Simulation summary

Within DFT-PBE, Mn5SiP3 [C2/c, No. 15] is found to have a net magnetic moment μ of 0.83 μ_B/atom. Within DFT (LDA), Al3B4N7 [Cm, No. 8] (under 4 GPa pressure) is found to have a m_e* of 0.56 m₀. Within DFT-PBE, A15 Ti3Ir (uniaxial strain ∥ [111]: -2.4%, transverse dimensions constant) is found to have an average DOS within approximately ±0.2 eV of the Fermi level of 1.305 states/eV per atom, an E_strained − E_unstrained of 4.682 meV/atom and a σ_uniaxial (tensile > 0) of -4.789 GPa. InGaAl2O6 [R3] (-3.6% biaxial strain in the (0001) plane) was studied in GW (G0W0 from PBE), where its computed lowest direct bandgap equals 5.417 eV. Ta2MoVC4 [R-3m, No. 166] was studied in DFT-r2SCAN, where its average DOS within approximately ±0.2 eV of the Fermi level equals 0.348 states/eV per atom. Within PET-OMat-S (machine-learned potential), Mo7Ag [C2/m] (+2% biaxial strain in the (001) plane, other dimensions held) is found to have an E_strained − E_unstrained of 19.20 meV/atom and an avg. in-plane stress (+ = tension) of 9.206 GPa. Within PET-OMat-S (machine-learned potential), Ta10Ge3Si3 [Fmm2] is found to have a frequency of the lowest Γ-point optical mode (negative values denote imaginary frequencies) of 100.6 cm^-1. Within PET-OMat-S (machine-learned potential), TaHfCN [P3m1, No. 156] is found to have a volume per atom of 11.8 Å^3/atom. Within DFT (LDA), NaTlSe2 [I-4m2, No. 119] is found to have an average DOS within approximately ±0.2 eV of the Fermi level of 0.324 states/eV per atom. Within HSE06@PBE, NaBiF4 [R-3m, No. 166] is found to have a computed band-gap energy of 5.98 eV. Within DFT-PBE, wurtzite ZnO (uniaxial [1-100] strain of +0.8%) (remark: without LO-TO splitting) is found to have a maximum zone-center phonon frequency (no LO-TO splitting) of 506 cm^-1. When ZnO (P63mc) is measured, the highest zone-centre phonon is 552 cm⁻¹ (the silent B1 mode, at 10 K, by inelastic neutron scattering, on a single crystal). Within GFN1-xTB (tight binding), ordered Sn0.5Ge0.5Si2N4 [Pm, No. 6] is found to have a B_0 of 142 GPa.